Formula, Symmetry, System, Functional, Remark, Volume per atom [Å³/atom], lab value
AlCu, P-6m2, +2% uniaxial strain along [1-100], MACE-MPA-0 (machine-learned potential), -, 13.6, unstrained AlCu (C2/m): volume 14.03 Å³/atom (diffraction)
CoFe, Cmmm, ε_biax = -1% in the (001) plane, EAM (force field), -, 11.2, unstrained CoFe (Pm-3m): volume 11.66 Å³/atom (diffraction)
CaPd2Si2, I4/mmm, under an applied pressure of 6 GPa, GGA-PBE, -, 16.9, -
rhombohedral LaAlO3, R-3c, -, PET-OMat-S (machine-learned potential), -, 11.1, volume 10.85 Å³/atom (diffraction)
beta-Si3N4, P63/m, started as P63/m, PET-MAD-S 1.6 (machine-learned potential), -, 10.4, volume 10.42 Å³/atom (diffraction)
Ba2Cr2O5, Pbam, -, PBE+U, -, 14.7, -
Al3PAsSb, P3m1, ε_biax = -4.5% in the (0001) plane, r²SCAN, -, 22.5, -
Cd2Sn2AsP3, Cm, -, PET-OMAD-S (machine-learned potential), -, 25.8, -
BaHfTi2O7, Imma, -, LDA, -, 11.8, -
NiAl5, C2/m, ε_biax = +3% in the (001) plane, EAM (force field), -, 15.2, -
CaY2CrO6, R-3, ε_biax = -3% in the (0001) plane, PET-OMat-S (machine-learned potential), -, 12.5, -
AgAlTe2, Pm, -, PET-MAD-S 1.6 (machine-learned potential), -, 27.8, AgAlTe2 (I-42d): volume 29.31 Å³/atom (diffraction)
Ba2LaTaO6, C2/m, -2% biaxial strain in the (001) plane, GGA-PBEsol, -, 15.7, -
AuNi2Sn, P-6m2, -, PW91, -, 16.9, -
CdZn5SeTe5, P3m1, -, PET-MAD-S 1.6 (machine-learned potential), -, 28.6, -
HfV3O8, P2/m, -, LDA, -, 10.1, -
MnFe4Pt2Ni3, P4mm, -, PET-OMat-S (machine-learned potential), -, 12.4, -
hexagonal BN, -, uniaxially strained by -1.5% along [1-100], rev-vdW-DF2, -, 8.9, unstrained BN (P63/mmc): volume 9.04 Å³/atom (diffraction)
Mg3Zn5S4Se4, Pm, -, GGA-PBEsol, -, 22.0, -
HfMn, P-6m2, -, MACE-MPA-0 (machine-learned potential), not the ground state; doubtful: it relaxed to a cell whose proportions differ from the given one's by over 8%, 16.5, -
Ge3Si5, Cmm2, +1.6% uniaxial strain along [010], Tersoff (force field), -, 21.1, -
NbGeCSi, P3m1, -, GGA-PBEsol, -, 16.1, -
Ta, Fm-3m, -, GGA-PBEsol, -, 18.2, Ta (P-421m): volume 18.41 Å³/atom (diffraction)
In2Ga3As5, R3m, ε_biax = +3% in the (0001) plane, PW91, -, 27.7, -
MgGeSi2N4, I-4, -, vdW-DF, -, 12.1, -
δ-AuSn, P63/mmc, under an applied pressure of 4 GPa, LDA, -, 21.1, AuSn (P63/mmc) at ambient pressure: volume 22.35 Å³/atom (diffraction)
GaAl2P3, Imm2, -, GGA-PBE, -, 20.9, -
BAlSb2, P3m1, -, PET-OMat-S (machine-learned potential), -, 24.1, -
Pb2TiTaO6, P4/mmm, -, MACE-MPA-0 (machine-learned potential), -, 13.3, -
SnSi2O6, C222, ε_biax = -1.5% in the (100) plane, GGA-PBE, -, 16.3, -
La2ScRuO6, P4/mmm, under an applied pressure of 3 GPa, MACE-MPA-0 (machine-learned potential), -, 12.8, -
Sn4SSe3, Pm, -, r2SCAN+rVV10, "doubtful: the k-mesh, or the interpolation on it, may be too coarse", 26.3, -